AsLa₅Te₄ [No. 139]
functional: PBEsol + SOC
resistivity ρ at 300 K: 26.0 μΩ·cm

As₃La₄ [No. 220]
functional: r²SCAN
resistivity ρ at 300 K: 230.0 μΩ·cm

Sb₃TeY₄ [No. 47]
functional: PBEsol + SOC
resistivity ρ at 300 K: 20.0 μΩ·cm

CaPt₂Sc [No. 123]
functional: r²SCAN
resistivity ρ at 300 K: 7.2 μΩ·cm

B₄RhY [No. 55]
functional: GGA-PBEsol
resistivity ρ at 300 K: 39.0 μΩ·cm

TmIrSn [P-62m]
functional: r²SCAN
resistivity ρ at 300 K: 46.0 μΩ·cm

SScTe [No. 63]
functional: PBEsol + SOC
resistivity ρ at 300 K: 23.0 μΩ·cm

Ge₂LaYZn₂ [No. 194]
functional: r²SCAN
resistivity ρ at 300 K: 36.0 μΩ·cm

Cu₄Si₄Y₃ [No. 71]
functional: r²SCAN
resistivity ρ at 300 K: 20.0 μΩ·cm

Nb₃RuTi₂ [No. 194]
functional: r²SCAN
resistivity ρ at 300 K: 47.0 μΩ·cm

purple plague (AuAl2) [Fm-3m]
functional: r²SCAN
resistivity ρ at 300 K: 6.0 μΩ·cm
experimental value: resistivity = 7.9 μΩ cm (face-centred cubic)

BCoMo [No. 62]
functional: r²SCAN
resistivity ρ at 300 K: 40.0 μΩ·cm

AsIrLa [No. 109]
functional: r²SCAN
resistivity ρ at 300 K: 110.0 μΩ·cm

L10 AgAu [No. 123]
functional: r²SCAN
resistivity ρ at 300 K: 2.7 μΩ·cm

LaCuGe2 [Cmcm]
functional: r²SCAN
resistivity ρ at 300 K: 36.0 μΩ·cm

TiP-type AsZr
functional: r²SCAN
resistivity ρ at 300 K: 37.0 μΩ·cm
experimental value: resistivity = 393 μΩ cm (powder, 300 K, four-lead)